Simulation summary

PBEsol gives tetragonal AuSn2 (I4/mmm, No. 139) ((001) plane strained biaxially by -2.4%) an elastic strain energy of 8.404 meV per atom and an average of the two in-plane principal stresses (tension taken as positive) of -2.269 GPa. LDA predicts that rhombohedral ZnSnAs2 (zinc tin arsenide) (R3m, No. 160) has a volume per atom of 24.8 Å³ per atom. In experiments on ZnSnAs2 (I-42d), the volume is 25.04 Å³/atom (diffraction). r²SCAN predicts that monoclinic SiGeO4 (P21, No. 4) has a theoretical minimum direct band gap of 4.938 eV. PET-OMAD-S (machine-learned potential) gives chalcopyrite copper gallium telluride a formation energy of -0.22 eV/atom. Experiment gives CuGaTe2 (I-42d) a formation enthalpy of -168.2 kJ/mol. MACE-MPA-0 (machine-learned potential) predicts that tetragonal SrPbRu2O6 (I-42m, No. 121) ((001) plane strained biaxially by +1%) has an elastic strain energy of 1.069 meV per atom and an average of the two in-plane principal stresses (tension taken as positive) of 1.335 GPa. LDA predicts that SnBi2S6 (R3) (+2% biaxial strain in the (0001) plane) has a density of states within about 0.2 eV of the Fermi energy of 0.465 states/eV per atom. PBE+D3(BJ) predicts that trigonal Bi5SbSe6 (P3m1, No. 156) (in the unit cell of Bi5SbTe6) has a density of states within about 0.4 eV of the Fermi energy of 0.138 states/eV per atom. PET-OMAD-S (machine-learned potential) predicts that orthorhombic TiTa2WAl8 (Imm2, No. 44) (remark: without LO-TO splitting) has an ω_max(Γ) of 359 1/cm. PBE predicts that HfCrN2 (P-3m1) (on the lattice of HfMoN2) has a density of states within about 0.2 eV of the Fermi energy of 0.411 states/eV per atom, a mean carrier speed at the Fermi energy of 3.230 10⁵ m/s and a highest spin moment of any atom of 2.215 Bohr magnetons. PET-OMat-S (machine-learned potential) predicts that Ru3PtRh2 (P3m1) (-3% biaxial strain in the (0001) plane) has a volume per atom of 13.7 Å³ per atom. RPBE predicts that orthorhombic Nb3CrN4 (Imm2, No. 44) (-1.5% biaxial strain parallel to (010), zero out-of-plane strain) has a DOS at E_F of 0.347 states/eV per atom. PBE predicts that SiSn (P63mc) has a formation energy of 0.17 eV/atom.